First-principles data

[SCAN] L10 IrNb: lattice constant a = 2.848 Å, lattice constant c = 3.847 Å; vs measured: a = 2.848, c = 3.859 Å (diffraction)
[r2SCAN+D4] K₂Mn(SO₄)₂·2H₂O in P-1: spin moment of Mn = 4.24 μB
[vdW-DF-cx] CsHoZnTe3 in Cmcm: formation energy = -1.1 eV per atom
[hybrid DFT (HSE06)] Yb2CdS4 in Fd-3m: formation energy = -1.7 eV per atom
[HSEsol] rhombohedral Bi₂Te₃ in R-3m: bulk modulus = 29 GPa; vs measured: bulk modulus 28.1 GPa (powder, equation-of-state fit below 3.2 GPa)
[r2SCANh] LaOBr in P4/nmm: lattice constant a = 4.137 Å, lattice constant c = 7.636 Å; vs measured: a = 4.145, c = 7.359 Å (PbFCl type)
[rVV10] hexagonal VB₂: volume = 8 Å³ per atom; vs measured: volume 7.82 Å³/atom (diffraction)
[DFT-PBE] double perovskite WCaSr₂O₆ in P2₁/c: formation energy = -2.8 eV per atom
[revPBE] δ-Er₂S₃: volume = 24 Å³ per atom; vs measured: volume 22.95 Å³/atom (diffraction)
[B3LYP] perovskite CoHoO₃ (remark: 4f levels left out): computed band gap = 3.3 eV
[r2SCANh] Magnéli phase V₅O₉: computed band gap = 0.9 eV; vs measured: band gap 0.2 eV
[r2SCAN+D3] 1T-CrTe₂ in P-3m1 (remark: D3 may have made this false): spin moment of Cr = 2.95 μB
[r2SCAN+D4] trirutile Ta₂CoO₆: formation energy = -2.7 eV per atom
[DFT-PBEsol] α-InCl in P213: formation energy = -0.8 eV per atom; vs measured: formation enthalpy -186.2 kJ/mol, or -0.9649 eV/atom (cubic, 298 K)
[LAK] FeAl2O4 in Fd-3m (remark: in its own antiferromagnetic order): magnetic moment = 0.0 μB per atom
[r2SCAN0] CuBa₂TeO₆ in C2/m: formation energy = -2.1 eV per atom